With DD-r2SCANH, we obtain for tribarium tungstate (Ba3WO6) [Fm-3m, #225] (under 5 GPa) a theoretical band gap of 4.90 eV.
With DFT-r2SCAN, we obtain for Zr6CN4O [C2, #5] (+1.5% (001) biaxial strain) a cell volume per atom of 12.5 A^3/atom.
With PET-OMat-S (machine-learned potential), we obtain for CeFe2Mg3 [P6/mmm, #191] a ΔEf of 0.27 eV per atom.
With DFT-PBEsol, we obtain for diiron silicide (Fe2Si) [P-3m1, #164] (+0.5% (0001) biaxial strain) a net magnetic moment μ of 0.67 μB/atom.
Experimentally, MnSe (F-43m) has a band gap of 3.4 eV (film). With DFT-HSE06, we obtain for manganese(II) selenide (MnSe) [P-3m1, #164] (-2% (0001) biaxial strain) a theoretical minimum direct band gap of 2.786 eV and a largest local magnetic moment (spin contribution) of 4.385 μ_B.
Calculations on WNb [Cmmm, #65] with DFT-PBEsol yield a ΔEf of -0.06 eV per atom.
Calculations on Nb3W3Mo2 [Cmm2, #35] (+2% uniaxial deformation along [100]) with DFT-PBEsol yield a density of electronic states g(E) within roughly 0.2 eV on either side of the Fermi level of 0.582 states/eV per atom, a strain energy of 6.499 meV per atom and a longitudinal stress in uniaxial tension (+) or compression (−) of 6.484 GPa.
With MS1, we obtain for Sc2BiSe [R3m, #160] a density of electronic states g(E) within roughly 0.2 eV on either side of the Fermi level of 0.607 states/eV per atom and a Fermi velocity averaged over the Fermi surface of 3.378 10⁵ m/s.
Calculations on hafnium lead carbide MAX phase with LAK yield a density of electronic states g(E) within roughly 0.2 eV on either side of the Fermi level of 0.349 states/eV per atom.
Calculations on C3I3N3 [R-3c] (at 4.5 GPa) with PET-OMat-S+D3(BJ) (machine-learned potential) yield a cell volume per atom of 17.5 A^3/atom.
Calculations on SnGeSTe [Pm, #6] (+3% uniaxial deformation along [010]) with rev-vdW-DF2 yield a cell volume per atom of 26.6 A^3/atom.
Calculations on Sr3PbH2 [Cmcm, #63] with DFT-HSE06 yield a ΔEf of -0.63 eV per atom.